Measurements on Mn (I-43m) at ambient pressure find a volume of 12.20 Å³/atom (diffraction). We ran r2SCAN-L on Mn (R3̄m) (at 5 GPa) and found that its average volume per atom is 10 Å³/atom.
When Al3 Cu3 Nb1 Ti1 (P4mm) is calculated with HSE06, the average volume per atom is 15 Å³/atom.
We ran Stillinger-Weber (force field) on ordered Zn₀.₅Cd₀.₅S₀.₂₅Se₀.₅Te₀.₂₅ (Amm2) and found that its average volume per atom is 26 Å³/atom.
We ran HISS on MgLaAg2Zn2 (P-3m1) and found that its average volume per atom is 21 Å³/atom.